Computed values

Task: estimate the SCAN result for a freestanding sheet of WMoSe4 (biaxially strained in plane by +2%).
Answer: computed band gap 1.4 eV

Q: What does DFT (PBE) give for HfZr3O8 (No. 38) (biaxial ε∥ = +3%, (010) plane)?
A: The computed band gap is 4.1 eV.

Q: What does optB88-vdW give for Sn5Si7 (No. 156) (lattice parameters set to Ge5Si7 values)?
A: The computed band gap is 0.0 eV.

Task: estimate the HSE06@PBE result for Mg4HfSnSi2N8 (P1) (on the lattice of Mg4SnGeSi2N8).
Answer: computed band gap 4.2 eV

Experiment gives unstrained CdGa2O4 (Fd-3m) a band gap of 3.5 eV (powder, diffuse reflectance).
Q: What does HSE06@PBE give for CdGa2O4 (No. 9) (lattice parameters set to PbGa2O4 values)?
A: The computed band gap is 2.9 eV.

When BaSe (Fm-3m) is measured, the band gap is 3.6 eV.
Q: What does GW (G0W0 from PBE) give for rock-salt BaSe (Fm-3m)?
A: The computed band gap is 3.0 eV.

Measurements on NbReS4 (alloy, P-6m2) find an optical gap of 1.03 eV (1 layer, FTIR absorption onset).
Task: estimate the DFT-LDA result for NbReS4 (No. 160) (at 1.5 GPa).
Answer: computed band gap 0.0 eV

Experiment gives RuO2 (P42/mnm) at ambient pressure a band gap of 0 eV (a metal, no gap).
Task: estimate the DFT-LDA result for RuO2 (No. 136) (at 3 GPa).
Answer: computed band gap 0.0 eV

Task: estimate the r²SCAN0+D4 result for HgZnSeTe (No. 160) (biaxial ε∥ = -1.2%, (0001) plane).
Answer: computed band gap 1.3 eV

Experiment gives AlN (P63mc) a band gap of 5.9 eV.
Task: estimate the r²SCAN+D3(BJ) result for 2H-AlN.
Answer: computed band gap 5.0 eV

Task: estimate the WC result for ZnAl2O4 spinel (No. 227).
Answer: computed band gap 4.0 eV

Task: estimate the DFT (PBE) result for ZnGaAlS4 (No. 82).
Answer: computed band gap 3.0 eV

Task: estimate the HSE06@PBE result for Hf3ZrS8 (No. 12) (ε_[001] = +2%, uniaxial).
Answer: computed band gap 1.7 eV

In the lab, unstrained SnSe (Pnma) shows a band gap of 0.9 eV (approximate).
Task: estimate the LDA (VWN) result for β-SnSe (Cmcm) (-3% uniaxial strain along [100]) (remark: doubtful: the gap is so narrow that the bands may be crossed or inverted).
Answer: computed band gap 0.0 eV

Task: estimate the DFT (r2SCAN) result for GeSiO4 (No. 46) (lattice parameters set to SnSiO4 values).
Answer: computed band gap 3.3 eV

Q: What does DFT (PBE) give for GaVTe4 (No. 10) (ε_[001] = -1.5%, uniaxial)?
A: The computed band gap is 0.0 eV.

Task: estimate the hybrid DFT (HSE06) result for ScInN2 (No. 156).
Answer: computed band gap 2.4 eV

Task: estimate the DFT (PBE) result for Ba4HfZrTi2O12 (No. 38) (biaxial ε∥ = +1%, (100) plane).
Answer: computed band gap 2.4 eV

Q: What does DFT (PBEsol) give for MgZnTe2 (No. 123)?
A: The computed band gap is 0.0 eV.

Q: What does DFT (PBEsol) give for MnFe3Ni12 (No. 123)?
A: The computed band gap is 0.0 eV.

Experiment gives Mg0.25Zn0.75O (alloy, wurtzite, P63mc) a band gap of 3.8 eV (film, 300 K, optical absorption).
Q: What does PBE0@PBE give for MgZn3O4 (No. 156) (biaxial ε∥ = -2.25%, (10-10) plane)?
A: The computed band gap is 3.6 eV.

Q: What does TPSS give for HScO2 (No. 31)?
A: The computed band gap is 4.7 eV.

Experimentally, Al0.5In0.5N (alloy, wurtzite, P63mc) has an optical gap of 2.56 eV (film, sputtered on sapphire, degenerate n-type 10^20-10^21 cm-3, Burstein-Moss shifted).
Q: What does PBE+D3 give for InAlN2 (No. 156) (biaxial ε∥ = +0.5%, (0001) plane)?
A: The computed band gap is 0.9 eV.

Q: What does DFT (PBEsol) give for KLaTi2O6 (Amm2)?
A: The computed band gap is 1.9 eV.

Q: What does DFT (PBEsol) give for HfTi3N4 (C2/m) (+1.2% biaxial strain in the (100) plane)?
A: The computed band gap is 0.0 eV.

Q: What does DFT (PBE) give for ZnSiO3 (No. 44) (ε_[010] = -1%, uniaxial)?
A: The computed band gap is 2.4 eV.

Task: estimate the PBE+D3 result for RbNaPb2Cl6 (No. 123) (at 1.5 GPa).
Answer: computed band gap 1.9 eV

Q: What does PBE0@PBE give for GeF2 (No. 62) (+1.5% (001) biaxial strain, out-of-plane dimension fixed)?
A: The computed band gap is 6.0 eV.

Q: What does PW91 give for delta′-Ti2N (I41/amd)?
A: The computed band gap is 0.0 eV.

Experiment gives ZnSb (Pbca) a band gap of 0.5 eV (orthorhombic, indirect).
Q: What does HSE06@PBE give for orthorhombic ZnSb?
A: The computed band gap is 0.5 eV.

Q: What does DFT (PBEsol) give for Ag2PdPbO4 (I-4m2) (at 1.5 GPa)?
A: The computed band gap is 0.0 eV.

Task: estimate the r²SCAN+rVV10 result for B2NSb (No. 12) (remark: doubtful: the cells may differ in a second way, such as a distortion that only some of them made, so their differences needn't come from the stated change).
Answer: computed band gap 0.0 eV